Simulation summary

AlTe [Fm-3m] / DFT-LDA (remark: doubtful: it includes the strain energy of another functional's geometry) / formation energy per atom -0.26 eV per atom
A15 V₃Pd / r2SCAN meta-GGA / cell volume per atom 13.7 A^3/atom [measured: volume 13.96 Å³/atom (diffraction)]
AgAu [P4/nmm], 4/4 superlattice / r2SCAN meta-GGA / density 14.38 g cm⁻³
HfScRu [Pmmm], 1/1 superlattice / PET-OMAD-S (machine-learned potential) / formation energy per atom -0.43 eV per atom